With HISS, we obtain for ZrPdSn (F-43m) a HISS-predicted energy gap of 0.61 eV and a calculated HISS minimum direct gap minus fundamental gap of 1.02 eV.
When Cs2PtI6 (Fm-3m) is measured, the band gap is 1.3 eV (powder, experimental gap). With HISS, we obtain for vacancy-ordered double perovskite Cs2PtI6 a HISS-predicted energy gap of 1.46 eV and a calculated HISS minimum direct gap minus fundamental gap of 0.03 eV.
With HISS, we obtain for monoclinic Ac1 F7 Hf1 (P2_1/m) a HISS-predicted energy gap of 10.66 eV and a calculated HISS minimum direct gap minus fundamental gap of 0.11 eV.
With HISS, we obtain for rhombohedral Bi1 Cl12 Cs4 Sb1 (R3m) a HISS-predicted energy gap of 1.00 eV and a calculated HISS minimum direct gap minus fundamental gap of 0.45 eV.
In the lab, Rb3Sb (cubic) shows a band gap of 1.0 eV (p-type). With HISS, we obtain for hexagonal Rb3Sb a HISS-predicted energy gap of 0.82 eV and a calculated HISS minimum direct gap minus fundamental gap of 0.12 eV.
Calculations on orthorhombic C2 K1 N2 Rh1 (Amm2) with HISS yield a HISS-predicted energy gap of 1.39 eV and a calculated HISS minimum direct gap minus fundamental gap of 0.22 eV.
Calculations on orthorhombic CsPbBr3 (Pnma) with HISS yield a HISS-predicted energy gap of 2.85 eV and a calculated HISS minimum direct gap minus fundamental gap of 0.00 eV.
With HISS, we obtain for rhombohedral Al1 Cs2 F6 Li1 (R-3m) a HISS-predicted energy gap of 10.75 eV and a calculated HISS minimum direct gap minus fundamental gap of 0.06 eV.
Calculations on HeLiBr (P63mc) with HISS yield a HISS-predicted energy gap of 8.02 eV and a calculated HISS minimum direct gap minus fundamental gap of 0.00 eV.
Calculations on Th3Ni3Sb4 (I-43d) with HISS yield a HISS-predicted energy gap of 1.10 eV and a calculated HISS minimum direct gap minus fundamental gap of 0.16 eV.
With HISS, we obtain for rhombohedral Ba1 Cs2 Ge4 (R3m) a HISS-predicted energy gap of 1.93 eV and a calculated HISS minimum direct gap minus fundamental gap of 0.00 eV.
When LiMgP (F-43m) is measured, the band gap is 2.43 eV (optical). Calculations on half-Heusler LiMgP (F-43m) with HISS yield a HISS-predicted energy gap of 2.47 eV and a calculated HISS minimum direct gap minus fundamental gap of 1.34 eV.